formula	symmetry	system	method	result	measured
SiP2O7	P63/m	-1.5% biaxial strain in the (0001) plane	PBEsol	cell parameter a 4.668 Å; length of lattice vector c 12.11 Å; mass density 2.937 g cm⁻³; mean distance to the closest neighbouring atom 1.549 Å; shortest center-to-vertex distance in the O coordination polyhedron 1.519 Å; maximum first-shell bond length around oxygen 1.569 Å	unstrained SiP2O7 (AIII, monoclinic, P21/c): density 3.046 g/cm³ (single crystal, X-ray density, X-ray diffraction)
CuIn2GeO6	P-6m2	(11-20) plane strained biaxially by -1.5%	LDA	cell parameter a 3.391 Å; length of lattice vector c 11.22 Å; mass density 6.690 g cm⁻³; mean distance to the closest neighbouring atom 1.903 Å; shortest center-to-vertex distance in the In coordination polyhedron 2.104 Å; maximum first-shell bond length around indium 2.355 Å	-
Si6GeSn5	P3m1	-2% biaxial strain in the (0001) plane	PBE	cell parameter a 4.131 Å; length of lattice vector c 21.07 Å; mass density 4.451 g cm⁻³; mean distance to the closest neighbouring atom 2.484 Å; shortest center-to-vertex distance in the Sn coordination polyhedron 2.568 Å; maximum first-shell bond length around tin 2.857 Å	-
Re3B	Cmcm	uniaxial [100] strain of -0.5%	PBEsol	cell parameter a 2.868 Å; unit-cell parameter b 9.353 Å; length of lattice vector c 7.291 Å; mass density 19.34 g cm⁻³; mean distance to the closest neighbouring atom 2.220 Å; shortest center-to-vertex distance in the B coordination polyhedron 2.207 Å	Re3B (Cmcm): a = 2.89, b = 9.313, c = 7.258 Å (diffraction, on the paper's own axes); unstrained Re3B (Cmcm): density 19.355 g/cm³ (X-ray)
TiVO4	Cmmm	(100) plane strained biaxially by +0.75%	PBE	cell parameter a 6.500 Å; unit-cell parameter b 6.627 Å; length of lattice vector c 2.928 Å; mass density 4.287 g cm⁻³; mean distance to the closest neighbouring atom 1.944 Å; shortest center-to-vertex distance in the O coordination polyhedron 1.940 Å	-
Ga2Al2PSb3	R3m	-	PBEsol	cell parameter a 4.232 Å; length of lattice vector c 41.48 Å; mass density 4.567 g cm⁻³; mean distance to the closest neighbouring atom 2.546 Å	-
Ba3SrNb2O9	P-3m1	-1% uniaxial strain along [0001]	PBEsol	cell parameter a 5.930 Å; length of lattice vector c 7.583 Å; mass density 5.964 g cm⁻³; mean distance to the closest neighbouring atom 2.164 Å; shortest center-to-vertex distance in the Sr coordination polyhedron 2.371 Å; maximum first-shell bond length around strontium 2.371 Å	-
Cs2Ni2Cl3I3	Cm	FM spin arrangement	PBE	cell parameter a 13.66 Å; unit-cell parameter b 8.023 Å; length of lattice vector c 6.412 Å; mass density 4.126 g cm⁻³; mean distance to the closest neighbouring atom 2.775 Å; ∠(a, c) of the conventional cell 94.57 °	-
ZrNb2N3	C2/m	-	PBE	cell parameter a 13.81 Å; unit-cell parameter b 3.170 Å; length of lattice vector c 6.308 Å; mass density 7.866 g cm⁻³; mean distance to the closest neighbouring atom 2.202 Å; ∠(a, c) of the conventional cell 102.8 °	-
GeSc2Se2Te2	Imm2	-	PBE	cell parameter a 5.702 Å; unit-cell parameter b 5.786 Å; length of lattice vector c 11.35 Å; mass density 5.104 g cm⁻³; mean distance to the closest neighbouring atom 2.729 Å; shortest center-to-vertex distance in the Se coordination polyhedron 2.663 Å	-
LiInTe2	R-3m	-	PBEsol	cell parameter a 4.179 Å; length of lattice vector c 20.82 Å; mass density 5.962 g cm⁻³; mean distance to the closest neighbouring atom 2.971 Å	LiInTe2 (tetragonal, I-42d): density 4.87 g/cm³
In2GaBi3	C222	(100) plane strained biaxially by -0.8%	PBEsol	cell parameter a 6.898 Å; unit-cell parameter b 20.41 Å; length of lattice vector c 4.733 Å; mass density 9.234 g cm⁻³; mean distance to the closest neighbouring atom 3.044 Å; shortest center-to-vertex distance in the In coordination polyhedron 3.051 Å	-
NaLiSiH6	F-43m	uniaxial [111] strain of +1%	PBE	cell parameter a 7.071 Å; mass density 1.204 g cm⁻³; mean distance to the closest neighbouring atom 1.740 Å; shortest center-to-vertex distance in the Li coordination polyhedron 1.924 Å; maximum first-shell bond length around lithium 1.935 Å; mean strain normal to the load axis -0.202 %	-
Co8Si3Ge	Pm	no spin	PBEsol	cell parameter a 4.840 Å; unit-cell parameter b 3.686 Å; length of lattice vector c 7.027 Å; mass density 8.323 g cm⁻³; mean distance to the closest neighbouring atom 2.294 Å	-
GaAl3PAs3	R3m	(0001) plane strained biaxially by -2%	PBE	cell parameter a 3.935 Å; length of lattice vector c 39.72 Å; mass density 3.801 g cm⁻³; mean distance to the closest neighbouring atom 2.420 Å; shortest center-to-vertex distance in the Al coordination polyhedron 2.387 Å; maximum first-shell bond length around aluminum 2.478 Å	-
InScZnO4	R3m	uniaxial [11-20] strain of -1%	LDA	cell parameter a 3.377 Å; length of lattice vector c 26.15 Å; mass density 5.622 g cm⁻³; mean distance to the closest neighbouring atom 2.006 Å; shortest center-to-vertex distance in the Sc coordination polyhedron 1.941 Å; maximum first-shell bond length around scandium 2.115 Å	-